| Formula | Space group | System | measured | Functional | Remark | Result |
|---|---|---|---|---|---|---|
| α-quartz-type gallium(III) arsenate | - | - | - | LDA, Reuss's bound, as under hydrostatic pressure | - | bulk modulus 36 GPa |
| 1T-VSe2 | P-3m1 | - | bulk modulus = 46.5 GPa (1T trigonal, 300 K, high-pressure powder x-ray diffraction) | optB88-vdW | - | bulk modulus 38 GPa |
| dioptase (CuSiO₃·H₂O) | - | - | - | LDA | - | isotropic shear modulus 43.3 GPa; isotropic Young's modulus 113 GPa; isotropic Poisson's ratio 0.311; elastic constant C11 161 GPa; elastic constant C12 75.1 GPa; elastic constant C13 61.8 GPa |
| cesium mercury sulfide Cs₂Hg₃S₄ | Ibam | - | volume = 29.19 Å³/atom (293 K, diffraction) | HSE06 | - | volume 31 Å³ per atom |
| Tl₂TeBr₆ | P4/mnc | at the r2SCAN+rVV10 geometry | optical gap = 2.06 eV (optical) | G₀W₀@HSE06 | - | calculated band gap 3.4 eV |
| Ti3O5(OH)2 | C2/m | - | - | HSE06 | - | lattice constant a 16.290 Å; lattice constant b 3.728 Å; lattice constant c 9.408 Å; cell angle β 99.65 degrees |
| Ta5Ge3 | I4/mcm | - | - | PET-OMATPES (a learned potential that was trained on r²SCAN), at its own relaxed structure and not DFT's | - | volume 17 Å³ per atom |
| chalcopyrite silver selenogallate | - | - | C11 = 80.1 GPa (inelastic neutron scattering), C12 = 51.6 GPa (inelastic neutron scattering), C13 = 52.6 GPa (inelastic neutron scattering) | HSEsol | - | isotropic shear modulus 20.2 GPa; isotropic Young's modulus 54.8 GPa; isotropic Poisson's ratio 0.354; elastic constant C11 83.1 GPa; elastic constant C12 53.9 GPa; elastic constant C13 53.7 GPa |
| dirhodium trioxide (Rh₂O₃) | R3̄c | - | Rh2O3 (phase not stated): formation enthalpy = -0.79263 eV/atom (298 K) | PET-MAD (a learned potential that was trained on r²SCAN), at its own relaxed structure and not DFT's | - | energy of formation -0.9 eV per atom |
| yttrium molybdenum oxide Y₂Mo₄O₁₅ | P2₁/c | - | - | revPBE | - | energy of formation -2.4 eV per atom |
| Sr3Cr2O8 | R-3m | - | - | B3LYP | - | calculated least direct gap 2.54 eV |
| lithium aluminium oxide (LiAlO₂) | P4₁2₁2 | - | formation enthalpy = -1188.7 kJ/mol (γ, 298.15 K, solution calorimetry) | r²SCAN | - | energy of formation -3.0 eV per atom |
| shandite-type Co₃Sn₂S₂ | - | - | a = 5.369, c = 13.179 Å (shandite, hexagonal setting, powder XRD) | rev-vdW-DF2 | - | lattice constant a 5.353 Å; lattice constant c 13.091 Å |
| ScSI | Pmmn | - | - | vdW-DF3-opt2 | - | volume 29 Å³ per atom |
| antimonic oxide (Sb₂O₅) | C2/c | - | volume = 11.37 Å³/atom (diffraction) | rVV10 | - | volume 12 Å³ per atom |
| galenobismutite (PbBi₂S₄) | - | - | - | r²SCAN0 | it relaxed far from the starting structure | calculated least direct gap 2.47 eV |